Crystal  Symmetry  System  Functional  Result  observed
Rb4STe  R-3m  -  LDA  mean atomic volume 41 Å^3/atom  -
theta-Al2O3  -  biaxial ε∥ = -1.6%, (001) plane  PBE  orientationally averaged effective hole mass (harmonic average) 4.233 m0; strain energy 5.919 meV per atom; half-trace of the in-plane stress tensor (compression negative) -6.127 GPa  -
Mg2CdPAs  P3m1  biaxial ε∥ = +1.2%, (0001) plane  PBE  mean atomic volume 22 Å^3/atom  -
hcp Ni  P63/mmc  spins ferromagnetic  PBEsol  electronic density of states near the Fermi level (within about 0.4 eV) 1.662 states/eV per atom; near-EF spin polarization -69.50 %; highest spin magnetic moment among all atomic sites 0.674 Bohr magnetons  Ni (Fm-3m): ordered moment = 0.6 μB (for Ni, reduced to saturation at 0 K)
ordered Ga0.5Al0.5P  Pmc2_1  -  PBEsol  orientationally averaged effective hole mass (harmonic average) 0.344 m0  -
Li2In3Sn2Pb  Pmmm  biaxial ε∥ = -0.75%, (001) plane  PBE  mean atomic volume 25 Å^3/atom  -
tetrataenite (NiFe)  -  -  r2SCAN  electronic density of states near the Fermi level (within about 0.2 eV) 0.594 states/eV per atom; Fermi-surface average of vF 5.312 10⁵ m/s; near-EF spin polarization -56.61 %; highest spin magnetic moment among all atomic sites 2.911 Bohr magnetons  Fe0.5Ni0.5 (alloy, Fm-3m): ordered moment = 2.54 μB (single crystal, for Fe, 300 K, disordered, neutron scattering)
YAgTe2  P-42_1m  ε_[110] = -2%, uniaxial  PBEsol  strain energy 2.267 meV per atom; axial stress under uniaxial loading (tensile positive) -1.276 GPa  -
MgZn2O3  Imm2  +2% uniaxial strain along [010], other dimensions held  PBE  ⟨dNN⟩ 2.005 angstrom; smallest first-neighbour distance of magnesium 1.990 angstrom; first-shell Mg bond distance (max.) 2.005 angstrom  -
B1 GdN  -  external pressure of 4 GPa  r2SCAN  electronic density of states near the Fermi level (within about 0.2 eV) 0.032 states/eV per atom; near-EF spin polarization 99.84 %; highest spin magnetic moment among all atomic sites 6.791 Bohr magnetons  GdN (Fm-3m): ordered moment = 7 μB (film, 79.4 nm, for Gd, SQUID saturation magnetisation)
Pt2Ga  P-62m  -  rSCAN  E_form -0.5 eV per atom  -
ordered Cd0.75Zn0.25Se  Cm  biaxial ε∥ = +1%, (010) plane  PBE  calculated VBM–CBM gap 0.6 eV  -
chalcopyrite ZnGeP2  I-42d  -  r2SCAN  orientationally averaged effective hole mass (harmonic average) 0.209 m0; G_VRH 55.36 GPa; Hill-averaged Young's modulus 136.3 GPa; second-order elastic constant C11 135.6 GPa; second-order elastic constant C12 57.43 GPa  hole mass = 0.5 m_e (chalcopyrite)
Ca3Mn4BiO12  Pm  -  PBE+U  E_form -2.4 eV per atom  -
HfSn3S8  -  sheet  PBE  ionization potential (IP) 6.8 eV  -
HgGa2S4  Ama2  (001) biaxial strain, ε∥ = +2.4%, ε⊥ = 0  PBEsol  strain energy 5.847 meV per atom; half-trace of the in-plane stress tensor (compression negative) 1.797 GPa  -
1T-HfS2  P-3m1  biaxial ε∥ = -1.5%, (0001) plane  PBE+D3(BJ)  cell length a 3.551 angstrom; lattice parameter c 5.778 angstrom; D_calc 6.385 g cm⁻³; ⟨dNN⟩ 2.530 angstrom; smallest first-neighbour distance of sulfur 2.530 angstrom; first-shell S bond distance (max.) 2.530 angstrom  unstrained HfS2 (1T, P-3m1): a = 3.63, c = 5.854 Å; unstrained HfS2 (hexagonal, P-3m1): density = 6 g/cm³
Sr2NbSnO6  P4/mmm  external pressure of 2 GPa  PBEsol  mean atomic volume 13 Å^3/atom  -
ordered Al0.75In0.25N  Pm-3m  -  PBE  mean atomic volume 10 Å^3/atom  -
ScSbO4  Cmmm  +1.8% shear strain between [001] and [010]  PBE  low-frequency dielectric constant 15  -
ZrTiS2Se2  -  sheet  PBE  ionization potential (IP) 5.6 eV  -
GaBP2  P-4m2  -  SevenNet-l3i5 (machine-learned potential)  G_VRH 55.72 GPa; Hill-averaged Young's modulus 146.0 GPa; second-order elastic constant C11 217.7 GPa; second-order elastic constant C12 78.85 GPa; second-order elastic constant C13 89.71 GPa; second-order elastic constant C33 199.2 GPa  -
Rb2HgF4  I4/mmm  external pressure of 1 GPa  PBEsol  calculated VBM–CBM gap 1.9 eV  -
wurtzite GaAs  P63mc  +1.5% uniaxial strain along [0001]  bond-order (force field)  strain energy 1.865 meV per atom; axial stress under uniaxial loading (tensile positive) 1.765 GPa  -
ordered Sn0.5Si0.5O2  P2  biaxial ε∥ = +2%, (001) plane  PBEsol  calculated VBM–CBM gap 2.7 eV  -
VNb2TaO8  Cmm2  -1.5% biaxial strain in the (001) plane, other dimensions held  r2SCAN  net magnetization 0.3 Bohr magnetons per atom  -
ordered GeS0.5Se0.5  Pmn2_1  -  rVV10  E_form -0.3 eV per atom  -
ordered In0.5Sc0.5N  P4/mmm  -  revPBE  mean atomic volume 13 Å^3/atom  -
Al2SeS  R3m  +2.4% biaxial strain in the (0001) plane  PBE+D3(BJ)  orientationally averaged effective hole mass (harmonic average) 0.485 m0; strain energy 9.506 meV per atom; half-trace of the in-plane stress tensor (compression negative) 2.723 GPa  -
SnSi3C2Ge2  P3m1  -  rVV10  mean atomic volume 17 Å^3/atom  -
PtSb  P6_3/mmc  fixed NiSb cell  LDA  electronic density of states near the Fermi level (within about 0.2 eV) 0.329 states/eV per atom; Fermi-surface average of vF 8.634 10⁵ m/s  -
AlSbFe2O6  R3  -  PBEsol  E_form -1.7 eV per atom  -